Calculations on anatase TiO2 [I41/amd] (+3% biaxial strain in the (001) plane, other dimensions held) with PBEsol (remark: without LO-TO splitting) yield a highest-frequency Γ mode without LO–TO splitting of 543 cm^-1. As measured, unstrained TiO2 (anatase, I41/amd) has a highest zone-centre phonon of 639 cm⁻¹ (powder, Raman). Calculations on SbI3Cl8 [P-1, triclinic] with r²SCAN+D3(BJ)-ATM yield a lowest optical phonon frequency at Γ (imaginary shown as negative) of 40.41 cm^-1, an ε∞ (isotropic average) of 4.025 and a n_avg (long-wavelength limit, mean over directions) of 2.006. Calculations on Cr2Si [P-3m1] (-2.4% biaxial strain in the (11-20) plane) with PBE (remark: doubtful) yield a near-Fermi-level density of states (DOS, window half-width ≈ 0.2 eV) of 0.855 states/eV per atom, a spin polarisation of the electronic states near the Fermi level of -21.85 %, a maximum atom-resolved spin moment of 1.316 Bohr magnetons, a strain energy Es of 15.00 meV atom⁻¹ and an avg. in-plane stress (+ = tension) of -8.592 GPa. Calculations on rock-salt GeSe with HSE06 yield a calculated smallest direct gap of 0.225 eV. Experimentally, GeSe (orthorhombic layered, Pnma) has a smallest direct gap of 1.21 eV (300 K, photoreflectance). Calculations on CdZnTe2 [R3m] (-1.5% biaxial strain in the (0001) plane) with HSE06@PBE yield a calculated smallest direct gap of 1.582 eV. With LAK, we obtain for ordered Hf0.75Zr0.25N [P-1, triclinic] (42% unlike-species pairs, C2/m ordering) a near-Fermi-level density of states (DOS, window half-width ≈ 0.4 eV) of 0.275 states/eV per atom. Calculations on alpha-SnO (-0.8% biaxial strain parallel to (001)) with PBE+D3(BJ) yield a (001) out-of-plane strain of 0.477 %. With HSE06@PBE, we obtain for SnGe3Se3Te [Pm, monoclinic] a calculated band gap of 0.73 eV. With GFN1-xTB (tight binding), we obtain for SnSi3C2Ge2 [P3m1, trigonal] a near-Fermi-level density of states (DOS, window half-width ≈ 0.2 eV) of 0.222 states/eV per atom, an elastic constant C11 of 189.2 GPa, an elastic constant C12 of 121.0 GPa, an elastic constant C13 of 25.12 GPa, an elastic constant C33 of 126.4 GPa and an elastic constant C44 of -6.06 GPa. Calculations on TaMoSe2Te2 [P3m1, trigonal] with LDA yield a near-Fermi-level density of states (DOS, window half-width ≈ 0.2 eV) of 0.520 states/eV per atom. Calculations on AuAg7InSn [Pm, monoclinic] (+1.6% strain applied along the [001] axis) with SevenNet-0 (machine-learned potential) yield a strain energy Es of 0.722 meV atom⁻¹ and a σ (uniaxial, tension positive) of 0.701 GPa. Calculations on CsKZnSe2 [P-4m2, tetragonal] with PBEsol yield a conduction-band effective mass of 0.29 m₀. With PET-OMAD-S+D3(BJ) (machine-learned potential), we obtain for Sn3S5Se [P3m1] a G_VRH of 25.18 GPa, a Young's modulus (Voigt–Reuss–Hill average) of 63.47 GPa, an elastic constant C11 of 126.2 GPa, an elastic constant C12 of 39.72 GPa, an elastic constant C13 of 24.06 GPa and an elastic constant C33 of 39.50 GPa. With PBEsol, we obtain for Cs4ZnCl6 [Im-3m] (+1.5% uniaxial strain along [001]) a strain energy Es of 0.231 meV atom⁻¹ and a σ (uniaxial, tension positive) of 0.230 GPa. With PBEsol, we obtain for Pt2CuAl6 [P-3m1] a volume of 16.6 Å³/atom. Calculations on GaBP2 [P3m1, trigonal] (+2% strain applied along the [0001] axis) with PET-MAD-S 1.6 (machine-learned potential) yield a volume of 15.9 Å³/atom. With PBEsol, we obtain for a 2D sheet of TaMo3S8 (lattice parameters set to TaMo3Se8 values) an electron work function of 5.93 eV. With PBEsol, we obtain for LuInGa2O6 [R3, rhombohedral] (-0.8% biaxial strain parallel to (0001)) a strain energy Es of 1.833 meV atom⁻¹ and an avg. in-plane stress (+ = tension) of -3.014 GPa. With PBE+D3(BJ), we obtain for TaMoS3Se [P3m1, trigonal] a near-Fermi-level density of states (DOS, window half-width ≈ 0.2 eV) of 0.410 states/eV per atom. Calculations on Ni3Cu3Sn2 [Pmm2, orthorhombic] with MACE-MPA-0 (machine-learned potential) yield a G_VRH of 47.00 GPa and a Young's modulus (Voigt–Reuss–Hill average) of 126.2 GPa. With HSE06, we obtain for a 2D sheet of HfPtSSe3 (remark: doubtful) an electron affinity χ of 4.69 eV. Calculations on Si2CO6 [C222] with HSE06@PBE yield a calculated smallest direct gap of 8.037 eV. Calculations on HfTi3C2N2 [Pmm2] with PET-OMat-S (machine-learned potential) yield an enthalpy of formation of -1.38 eV per atom. With PBEsol, we obtain for Ca2Cr2O5 [Pbam, orthorhombic] (remark: not the ground state) a maximum atom-resolved spin moment of 2.172 Bohr magnetons.